r²SCAN+rVV10 gives hafnium tritelluride (HfTe3) (Cmcm) an energy barrier for interlayer sliding of 4.48 meV/Å^2 and a barrier height for layer gliding (at the higher-barrier gap where there are two) of 4.48 meV/Å^2.
r2SCAN predicts that La2ThO4Te (P4/mmm) has a ΔEf of -3.62 eV/atom.
r2SCAN gives TiNi15Si24 (P3m1) a ΔEf of -0.34 eV/atom.
RPBE gives the Zr5SiSb2 (100) surface (I4/mcm) a ΔE_H (RPBE) of -0.99 eV, an E_ads of OH (RPBE) of -2.15 eV and a relative adsorption energy Ead(H) − Ead(OH) at the RPBE level of 1.16 eV.
r2SCAN gives SrInAs (P4/nmm) a calculated density of 4.99 g/cm^3, an energy relative to competing phases of 63 meV atom⁻¹, an E_coh per atom of 3.25 eV/atom and a D(EF) of 0.24 per eV per atom.
r2SCAN predicts that CsSbTeO6 (Imma) has a K0 of 131 GPa.
r²SCAN (on a learned potential's structures, which DFT didn't relax again where its forces were small, with any size correction from that potential's own relaxations) predicts that LuScSiO5 (C2/c) has a diffusion barrier of interstitial copper along the most favourable path of 1.056 eV.
r2SCAN predicts that TiTa2C3 (Immm) has a K0 of 315 GPa.
r2SCAN gives the LaSc7In8Se16 (010) surface (C2/m) (remark: perhaps lowered by a distortion) a surface energy γ of 0.37 J m⁻².
r2SCAN predicts that Hf15SnO32 (Im-3m) has a net magnetic moment μ of 0.00 μB/atom.
r2SCAN gives Zr7NbN8 (Fm-3m) a K0 of 269 GPa.
r2SCAN predicts that the (100) surface of CoAl2 (Fd-3m) (no spin) has a surface energy γ of 1.90 J m⁻².
r²SCAN+rVV10 predicts that LiNbO3-type zinc metastannate has a K0 of 199 GPa.
r2SCAN gives the ZrRh2Au (111) surface (P4/mmm) an E_vac − EF of 4.73 eV.
RPBE gives Th4Si3S (Cmmm) a ΔE_N (RPBE) of -0.98 eV.
r2SCAN gives the HfCu2 (110) surface (I4/mmm) a hydrogen adsorption energy calculated with the r²SCAN functional of -0.51 eV.
DD-r²SCANH with spin-orbit coupling gives Sr2BeSi2O7 (P-421m) a calculated band-gap energy of 8.85 eV.
r²SCAN+rVV10 gives the Hg8Cd3RuTe12 (101) surface (P1) a surface energy γ of 0.34 J m⁻².
r2SCAN gives D022 VPd3 (I4/mmm) a shear modulus G of 77 GPa and a Young's modulus of 202 GPa. Experimentally, VPd3 (alloy, Fm-3m) has a shear modulus of 68.5 GPa (ultrasonic sound velocities at 10 MHz).
r2SCAN predicts that TiPtSi (Pnma) has a calculated density of 10.17 g/cm^3, an energy relative to competing phases of -128 meV atom⁻¹, an E_coh per atom of 6.07 eV/atom and a D(EF) of 0.14 per eV per atom.
r²SCAN+U gives Ca2VO4 (Pbam) a calculated density of 3.89 g/cm^3 and an energy relative to competing phases of 24 meV atom⁻¹.
r²SCAN+rVV10 gives the (010) surface of Mg2ZnTe3 (Cc) an EA (semi-local DFT) of 3.32 eV and a semilocal ionization energy of 5.92 eV.
r2SCAN predicts that ErNiGeH (P-3m1) has an atomic volume of 14.1 A^3/atom.
r2SCAN gives Li3La2(BO3)3 (P21/c) an atomic volume of 10.7 A^3/atom.